DFT results

compound & symmetry & case & experiment & functional & remark & result \\
\hline
Ca2TeSe & P4/nmm & - & - & MACE-MPA-0 (machine-learned potential) & - & volume 30 Å³ per atom \\
TaSiC$_{2}$ & #186 & - & - & DFT-r2SCAN & - & formation energy 0.0 eV per atom \\
K$_{2}$PtSeS & #47 & -2.4% biaxial strain in the (001) plane, other dimensions held & - & DFT (LDA) & without LO-TO splitting & highest zone-center phonon 360 cm⁻¹ \\
BaHfO$_{2}$S & #123 & - & - & DFT-PBEsol & - & volume 18 Å³ per atom \\
CoNiSi$_{4}$ & #166 & - & - & PW91 & - & calculated band gap 0.0 eV \\
WReTe$_{4}$ & #187 & - & - & rev-vdW-DF2 & - & density 9.483 g/cm³; mean distance to the nearest neighbour 2.720 Å; lattice constant a 3.600 Å; lattice constant c 13.74 Å; mean distance from the W site to its 6 nearest neighbours 2.748 Å \\
HfNbC2 & P4/mmm & +4.5% biaxial strain in the (001) plane & - & DFT-r2SCAN & - & density of states within about 0.2 eV of the Fermi level 0.284 states/eV per atom; mean Fermi velocity 7.440 10⁵ m/s; energy relative to the unstrained cell 84.02 meV/atom; mean in-plane stress, positive in tension 22.26 GPa \\
NiAl & Pm-3m & on the lattice of PdAl & - & PET-OMat-S (machine-learned potential) & - & longitudinal speed of sound in a polycrystal 4.734 km/s; transverse speed of sound in a polycrystal 2.734 km/s; elastic Debye temperature 370.1 K \\
PbZnSe$_{2}$ & #156 & - & - & RPBE & - & formation energy -0.5 eV per atom \\
WMoS4 & - & sheet & - & DFT-PBEsol & doubtful: it includes the strain energy of another functional's geometry & formation energy -0.9 eV per atom \\
ordered Hf$_{0.5}$Zr$_{0.5}$PBr & - & nanosheet & - & DFT-PBE & - & work function 5.1 eV \\
fluorite TiO2 & Fm-3m & - & TiO2 (anatase, I41/amd): smallest direct gap = 3.98 eV (experiment quoted from earlier work) & DFT-PBE & - & calculated smallest direct gap 1.906 eV \\
CuBiO3 & R-3c & - & - & DFT-PBE & - & density 7.780 g/cm³; mean distance to the nearest neighbour 1.964 Å; lattice constant a 5.580 Å; lattice constant c 15.22 Å; mean distance from the Cu site to its 3 nearest neighbours 1.896 Å \\
Cr$_{2}$NbMoN$_{4}$ & #156 & +1.5% biaxial strain in the (0001) plane & - & DFT-PBEsol & - & lattice constant a 2.823 Å; lattice constant c 10.74 Å; density 7.812 g/cm³; mean distance to the nearest neighbour 2.085 Å; shortest distance from Cr to its first shell of neighbours 2.033 Å; longest distance from Cr to its first shell of neighbours 2.082 Å \\
Ca$_{2}$CoAg & #123 & - & - & PET-OMat-S (machine-learned potential) & - & formation energy 0.1 eV per atom \\
VMoC & #156 & +1% biaxial strain in the (11-20) plane, other dimensions held & - & rev-vdW-DF2 & - & density of states within about 0.2 eV of the Fermi level 0.512 states/eV per atom; mean Fermi velocity 4.457 10⁵ m/s; energy relative to the unstrained cell 4.448 meV/atom; mean in-plane stress, positive in tension 5.885 GPa \\
PbZrBr$_{6}$ & - & nanosheet & - & HSE06@PBE & - & electron affinity 3.5 eV \\
PtNi$_{2}$ & #65 & - & - & MACE-MPA-0 (machine-learned potential) & - & energy relative to the I4/mmm order -31.92 meV/atom \\
InGaAlSb3 & P3m1 & - & - & DFT-PBE & doubtful & elastic constant C44 21.93 GPa; Poisson's ratio (Hill average) 0.278; Vickers hardness (empirical estimate) 3.369 GPa; longitudinal speed of sound in a polycrystal 3.827 km/s; transverse speed of sound in a polycrystal 2.122 km/s; elastic Debye temperature 221.2 K \\
InVSe4 & Pmn21 & +0.8% biaxial strain in the (001) plane & - & PBE+D3(BJ) & - & longest distance from V to its first shell of neighbours 2.542 Å; strain normal to the (001) plane -0.755 % \\
Ta$_{3}$Ge$_{5}$ & #47 & - & - & PET-OMat-S (machine-learned potential) & - & bulk modulus 138 GPa \\
MoMn$_{2}$Ni & #166 & - & - & DFT-PBE & - & calculated gap between filled and empty bands at the mesh's k-points, which can be wider than the band gap (0 if under 0.1 eV) 0.00 eV \\
TiMo$_{3}$CN$_{3}$ & #156 & - & - & DFT-PBEsol & - & formation energy -0.8 eV per atom \\
PVO$_{4}$ & #65 & - & - & DFT-PBEsol & - & lattice constant a 6.164 Å; lattice constant b 6.264 Å; lattice constant c 2.662 Å; density 4.714 g/cm³; mean distance to the nearest neighbour 1.739 Å; shortest distance from O to its first shell of neighbours 1.660 Å \\
CaMnO$_{2}$ & #12 & -2.4% biaxial strain in the (001) plane & - & PBE+U & - & largest spin moment on one atom 4.287 μB \\
SnSi$_{5}$ & #156 & -0.5% biaxial strain in the (0001) plane & - & DFT-PBE & - & lowest optical phonon at the zone centre (negative if imaginary) 66.75 cm⁻¹ \\
ordered NiGe$_{0.25}$Si$_{0.75}$ & #146 & +1% biaxial strain in the (0001) plane, other dimensions held & - & DFT-PBE & - & density of states within about 0.2 eV of the Fermi level 0.370 states/eV per atom; energy relative to the unstrained cell 2.712 meV/atom; mean in-plane stress, positive in tension 3.483 GPa \\
ordered PbS$_{0.25}$Se$_{0.75}$ & #123 & - & - & DFT-HSE06 & - & calculated band gap 0.7 eV \\
ReSSe & P63mc & - & - & DFT-r2SCAN & doubtful: it includes the strain energy of another functional's geometry & formation energy -0.2 eV per atom \\
LaGe2TaO6 & P4/mmm & - & - & DFT (LDA) & - & density of states within about 0.2 eV of the Fermi level 0.305 states/eV per atom \\
Sn4GeSTe4 & R3m & +3% biaxial strain in the (11-20) plane, other dimensions held & - & DFT-PBE & - & energy relative to the unstrained cell 10.63 meV/atom; mean in-plane stress, positive in tension 1.749 GPa \\
anti-K2NiF4-type Ba$_{4}$Sb$_{2}$O & - & -3% uniaxial strain along [110] & unstrained Ba4Sb2O (I4/mmm): volume = 33.55 Å³/atom (diffraction) & PBE+D3(BJ) & - & volume 35 Å³ per atom \\